First-principles data

[PBEsol] A15 Nb3Si [Pm-3n]: a = 5.057 Å, mass per unit volume = 7.878 g/cc, average nearest-neighbour interatomic distance = 2.603 Å, mean Si–neighbor distance (12 nearest neighbors) = 2.827 Å; vs measured: a = 5.091 Å (X-ray diffraction); Nb3Si (Ni3P type): density 7.3 g/cm³
[r2SCAN] Ca3Sr [No. 221]: a = 5.709 Å, mass per unit volume = 1.855 g/cc, average nearest-neighbour interatomic distance = 4.037 Å, separation of the closest pair of atoms = 4.037 Å
[LDA] antifluorite K2S: a = 7.172 Å, mass per unit volume = 1.985 g/cc, average nearest-neighbour interatomic distance = 3.106 Å, separation of the closest pair of atoms = 3.106 Å; vs measured: a = 7.39 Å (fluorite, X-ray diffraction), density 1.81 g/cm³ (fluorite, pycnometric)
[PBEsol] zinc blende GaAs [No. 216], Se dopant on an As site, 1 in 16: a = 5.714 Å, average distance from the impurity site to the 4 nearest atoms = 2.568 Å, lattice volume change on a per-atom basis = 1.283 %